Computed values

compound; space group; system; lab value; functional; remark; theoretical band gap [eV]
CaMgCo4O8; Amm2; -; -; HSEsol; -; 2.87
HfPt2Se6; C2/m; sheet, 1 layer; -; HSE06@PBE; -; 1.23
PdAuCu2Sn2(100) surface; I4mm; 6.0 Å film; -; GGA-PBE; -; 0.00
MgZn3Te4; P63mc; -; MgZn3Te4 (alloy, F-43m): band gap 2.4 eV (UV-vis-NIR transmittance); GGA-PBEsol; -; 1.20
TiTaSi4(110) surface; F222; 4.1 Å film; -; r2SCAN+rVV10; -; 0.00
Zr2Se3S; Cm; 2D slab, 1 layer; -; HSE06; -; 1.11
Mg3SSe2(10-10) surface; P-3m1; 9.8 Å film; -; HSE06@PBE; -; 1.62
Zn2SSe; P3m1; -; -; HSE06@PBE; -; 2.41
SrSO3 (strontium sulphite); P21/m; (010)-oriented surface, 7.9 Å film; -; HSE06@PBE; -; 5.32
wurtzite aluminium nitride(10-10) surface; P63mc; 5.4 Å film; bulk AlN (P63mc): band gap 6.19 eV (7 K); GGA-PBE; -; 2.51
GeC (germanium carbide); R-3m; (11-20)-oriented surface, 13.0 Å film; -; GGA-PBE; -; 0.00
SnGe3Se2Te2; Cm; (010) surface, 8.2 Å film; -; LDA; -; 0.63
MgIn2N2; R-3m; -; -; GGA-PBEsol; doubtful: the gap is so narrow that the bands may be crossed or inverted; 0.10
Z-phase NbCrN(100) surface; -; 7.5 Å film; -; LDA; -; 0.00
CuPt-ordered Ga2PAs(11-20) surface; R3m; 4.0 Å film; bulk Ga2PAs (alloy, F-43m): band gap 2.0 eV (300 K); GLLB-SC; -; 2.85
wurtzite gallium mononitride(10-10) surface; P63mc; 5.5 Å film; bulk GaN (wurtzite, P63mc): band gap 3.4 eV (optical); HSE06@PBE; -; 3.12